Simulation summary

GaIn2PAs2 (P3m1), +1% uniaxial strain along [0001] | PBE | volume: 27.0 Å³ per atom
ZrPCl (P3m1), +2.4% biaxial strain in the (0001) plane | r2SCAN+rVV10 | theoretical smallest direct gap: 2.173 eV
lithium scandium tetrafluoride (R-3m) | vdW-DF2 | volume: 11.7 Å³ per atom
ZrN (P63/mmc) | LDA | density of states within about 0.2 eV of the Fermi level: 0.343 states/eV per atom | mean Fermi velocity: 5.676 10⁵ m/s
1T-platinum diselenide, -2.25% biaxial strain in the (0001) plane | PBE+D3(BJ) | volume: 19.6 Å³ per atom [experiment: unstrained PtSe2 (P-3m1): volume 20.18 Å³/atom (diffraction)]
Ga5Al3As8 (P3m1), P3m1 order with 25% unlike pairs | HSE06@PBE | theoretical smallest direct gap: 1.269 eV
InBiSe2Te (R3m) | PBE0 | theoretical smallest direct gap: 1.413 eV
CdAuLu6 (Pm-3), at 6 GPa | r2SCAN | density of states within about 0.2 eV of the Fermi level: 0.817 states/eV per atom
hexagonal FeSe (P63/mmc) | PET-OMat-S (machine-learned potential) | elastic constant C44: 17.03 GPa | Poisson's ratio (Hill average): 0.411 | longitudinal speed of sound in a polycrystal: 4.381 km/s | transverse speed of sound in a polycrystal: 1.701 km/s | elastic Debye temperature: 224.6 K [experiment: FeSe (P4/nmm): Debye temperature 210 K (calorimetric, specific heat)]
hexagonal cesium magnesium chloride (P6_3/mmc), +1% biaxial strain in the (0001) plane, other dimensions held | r2SCAN | mean electron mass: 0.39 electron masses
TiSnSr2O6 (P4/mmm), started as P4mm | SevenNet-l3i5 (machine-learned potential) | volume: 13.1 Å³ per atom
GeSi3C4 (Pmm2) | GFN1-xTB (tight binding) (remark: without LO-TO splitting) | top optical phonon: 740 cm⁻¹
delafossite AgInO2 (R-3m), -1.2% biaxial strain in the (10-10) plane | PET-OMAD-S (machine-learned potential) | volume: 14.5 Å³ per atom [experiment: unstrained AgInO2 (R-3m): volume 14.63 Å³/atom (diffraction)]
TaNb2TiC4 (P2/m), +3.6% uniaxial strain along [010] | PET-MAD-S 1.6 (machine-learned potential) (remark: without LO-TO splitting) | top optical phonon: 669 cm⁻¹
Zn3CdS3Se (Pm), +1% biaxial strain in the (001) plane | PBEsol | longest distance from Zn to its first shell of neighbours: 2.471 Å | strain normal to the (001) plane: -0.911 %
Ni8SiGe7 (Pm), +2.4% biaxial strain in the (001) plane | PBEsol (remark: doubtful: the average over energy may be far from the value at the Fermi level itself, and can even change the other way) | density of states within about 0.4 eV of the Fermi level: 0.297 states/eV per atom
ZnFeSSe (Cm) | vdW-DF-cx | largest spin moment on one atom: 3.170 μB
Mn3MgLi2O8 (R-3m), -2.4% biaxial strain in the (0001) plane | PBE | volume: 9.7 Å³ per atom
B5P4Sb (Imm2) | PET-MAD-S 1.6 (machine-learned potential) (remark: without LO-TO splitting) | top optical phonon: 795 cm⁻¹
OsTiP (P-62m), -1% biaxial strain in the (10-10) plane | r2SCAN | energy relative to the unstrained cell: 4.094 meV/atom | mean in-plane stress, positive in tension: -4.662 GPa
V4SrCs2O12 (P4/mmm), at 6 GPa | PBE | volume: 17.4 Å³ per atom [experiment: V4SrCs2O12 (P4/mmm) at ambient pressure: volume 18.41 Å³/atom (diffraction)]
NiCoFe (Amm2) | MACE-MPA-0 (machine-learned potential) | lowest optical phonon at the zone centre (negative if imaginary): 92.67 cm⁻¹
CaPd2Ge2 (I4/mmm), +1.5% biaxial strain in the (001) plane | PBEsol | density of states within about 0.2 eV of the Fermi level: 0.521 states/eV per atom | energy relative to the unstrained cell: 1.933 meV/atom | mean in-plane stress, positive in tension: 1.093 GPa
alpha-quartz silica (P3_221), -0.8% biaxial strain in the (0001) plane | Vashishta (force field) | energy relative to the unstrained cell: 0.375 meV/atom | mean in-plane stress, positive in tension: -0.607 GPa